Simulation summary

pretulite (ScPO4) / PBE / computed band-gap energy 4.5 eV [experimental value: optical gap 7.0 eV (single crystal, excitonic)]
Ba2PbHfO6 [Fm-3m] / WC / computed band-gap energy 2.4 eV
(11-20) CuPt-ordered GaAlAs2 surface, film 8.1 angstroms in thickness / WC / computed band-gap energy 1.1 eV
PdGa2Al2Ge [R3m], (11-20) surface, 4.3 Å film / PBEsol / computed band-gap energy 0.0 eV
AsP [R3m, no. 160] / HSE06 / computed band-gap energy 0.0 eV [experimental value: P0.5As0.5 (alloy, Cmce): band gap 0.26 eV (absorption edge from polarised infrared reflection)]
(111) L12 NiAu3 surface [Pm-3m, no. 221], film 9.1 angstroms in thickness / PBEsol / computed band-gap energy 0.0 eV
(001) arsenopyrite-type RuSbTe surface, film 6.1 angstroms in thickness / HSE06 (remark: doubtful: the gap is so narrow that the bands may be crossed or inverted) / computed band-gap energy 0.1 eV [experimental value: bulk RuSbTe (P21/c): band gap 0.5 eV]
Ba2PdO3, slab model of the (100) surface, roughly 10 angstroms thick / r²SCAN / computed band-gap energy 0.0 eV
cubic BAs / PBEsol / computed band-gap energy 1.1 eV [experimental value: band gap 1.82 eV (zincblende)]
2H-WTe2, 2D sheet, thickness of 4 layers / HSE06@PBE / computed band-gap energy 1.3 eV [experimental value: WTe2 (Pmn21): band gap 0.07 eV (nanostructure, 1 layer, micro-focus laser ARPES at 30-40 K)]
GeC, 2D sheet / revTPSS / computed band-gap energy 2.2 eV
(11-20) AlYO3 surface [P3m1, no. 156], film 5.0 angstroms in thickness / HSE06@PBE / computed band-gap energy 5.0 eV
In2Ga2SSe3 [Cm], sheet, 1 layer / PBE0@PBE / computed band-gap energy 3.2 eV
AlN [F-43m, no. 216] / PBE+D3(BJ) / computed band-gap energy 3.3 eV [experimental value: band gap 5.34 eV (zinc blende, indirect)]
half-Heusler HfNiSi / PW91 / computed band-gap energy 0.7 eV
(11-20) SnSi3 surface [P3m1, no. 156], 12.2 Å thick hydrogen-passivated film / LDA / computed band-gap energy 0.7 eV
(0001) Ti3N2 surface [R-3c, no. 167], film 7.2 angstroms in thickness / PBEsol / computed band-gap energy 0.0 eV
ZrSn2S3Se3 [P3m1, no. 156] / rSCAN / computed band-gap energy 0.4 eV
Rb2PdCl4 [P4/mmm, no. 123] / HSE06@PBE / computed band-gap energy 3.3 eV
corundum-type In2O3 [R-3c], (0001) surface, 4.8 Å film / WC / computed band-gap energy 1.3 eV [experimental value: bulk In2O3 (corundum type, R-3c): band gap 3.0 eV (approximate)]
Li4Ta3NbO12 [R3] / mBJ / computed band-gap energy 4.6 eV [experimental value: LiNb0.25Ta0.75O3 (alloy, R3c): band gap 4.18 eV (diffuse reflectance)]
(10-10) C14 SrMg2 surface [P6_3/mmc, no. 194], film 5.6 angstroms in thickness / PBEsol / computed band-gap energy 0.0 eV
Ga2PAs, slab model of the (100) surface, thickness ≈ 8 Å, indexed as {11-20} in the underlying hexagonal cell, Sb substituted for the outermost As / revPBE / computed band-gap energy 1.5 eV
(110) SiSe2 surface [I-42d, no. 122], film 12.1 angstroms in thickness / PBE0@PBE / computed band-gap energy 3.7 eV [experimental value: bulk SiSe2 (phase not stated): band gap 2.4 eV]